DFT results

compound, symmetry, case, method, cell volume per atom [Å³/atom], expt.
C₄H₇BrINS₂, "Cc, #9", at 12 GPa, r2SCAN+D3(BJ), 10.1, "C4H7BrINS2 (Cc) at ambient pressure: volume = 14.56 Å³/atom (293 K, diffraction)"
HfNi₂Ru₄Zn, "Amm2, #38", (001) plane strained biaxially by -2.25%, PET-OMAD-S (machine-learned potential), 13.2, -
Ta2SnSe4, Imm2, +3.6% biaxial strain in the (100) plane, SevenNet-0 (machine-learned potential), 25.6, -
HfTi2Si3, P-1, -, r²SCAN, 15.5, -
C₄H₆O₂Te₂, "P1̄, #2", -, rVV10, 13.0, -
Sr4ZnCdGe4O2S12, P-4, -, GGA-PBEsol, 23.0, -
Au₃Cu, "Pm3̄m, #221", -, PET-MAD-S 1.6 (machine-learned potential), 16.3, volume = 15.76 Å³/atom (diffraction)
Sn₂Se, "P6₃/mmc, #194", -, HSE, 26.3, -
Ta₃Ti₂W₃, "Immm, #71", -0.8% [001] uniaxial strain, HSE, 16.8, -
CoNiAgCu, "Pmm2, #25", -, GGA-PBEsol, 12.3, -
BaCaRh4In2, P2/m, -, r²SCAN, 24.4, -
MnBAsO, Pmc21, at 3 GPa, GGA-PBEsol, 12.6, -